DFT results

Crystal & Symmetry & System & Theory & Remark & Result & lab value \\
\hline
monoclinic Rb2AcLaS4 & P2/m, no. 10 & I_S defect (next to 2 Ac, 1 La and 3 Rb), 1 in every 16 substituted & r²SCAN & - & cell length a 7.628 angstrom; cell length b 4.397 angstrom; c-axis lattice parameter 8.138 angstrom; average distance from the dopant site to its 6 nearest neighbors 3.406 angstrom; relative change in volume per atom 1.357 % & - \\
titania-II & - & Co_Ti defect, x_Co = 12.5% & HSE12 & doubtful & calculated widest band gap in the vicinity of the Fermi level 1.955 eV & TiO2 (Pbcn): optical gap = 3.18 eV (nanostructure, roughly, taken as an indirect gap, at an unstated temperature, by EELS and diffuse reflectance, on a nanocrystalline powder) \\
MgZrCo & Cmcm & - & r2SCAN+rVV10 & - & E_f -0.12 eV/atom & - \\
monoclinic TiVW4N6 & Pm, no. 6 & neutral v_N defect (site 1 of 6), 24-atom supercell & rev-vdW-DF2 & - & density of electronic states g(E) within roughly 0.4 eV on either side of the Fermi level 0.348 states/eV per atom & - \\
Zr4ZnGa & I422 & Sn substituting for Ga, 1 in 4 & r²SCAN & - & cell length a 6.790 angstrom; c-axis lattice parameter 5.353 angstrom; average distance from the dopant site to its 2 nearest neighbors 2.722 angstrom; relative change in volume per atom 2.163 % & - \\
orthorhombic VPd & Pnma, no. 62 & (100) surface plane, 4.6 Å thin film & vdW-DF3-opt2 & - & electron work function 4.88 eV & - \\
Y3PSb2 & Fmmm & - & CHGNet 0.3.0 (machine-learned potential) & - & polycrystalline shear modulus in the Voigt-Reuss-Hill approximation 7.21 GPa; polycrystalline Young's modulus (Hill) 20.64 GPa; single-crystal elastic constant C11 71.33 GPa; single-crystal elastic constant C12 59.26 GPa; single-crystal elastic constant C13 29.79 GPa; single-crystal elastic constant C33 80.85 GPa & - \\
monoclinic TiNbSi4 & C2/m, no. 12 & neutral V_Ti defect, 36-site supercell, all Δμ = 0 relative to the elemental phases & WC & doubtful: it includes the strain energy of another functional's geometry & energy of formation 2.19 eV & - \\
SrAg2SeTe & P3m1 & - & HSE & - & E_f -0.96 eV/atom & - \\
hexagonal Ta2MoCrN4 & P-6m2, no. 187 & (11-20) surface plane, 4.2 Å thin film & HSE & - & calculated band-gap energy 0.00 eV & - \\
Ca3TaN3 & Cmcm & - & r²SCAN & doubtful & mh* (harmonic average over directions) 0.534 m_e & - \\
LaGaAl3 & I4mm & (100) surface, 10.6 Å film & r²SCAN & - & electron work function 3.77 eV & - \\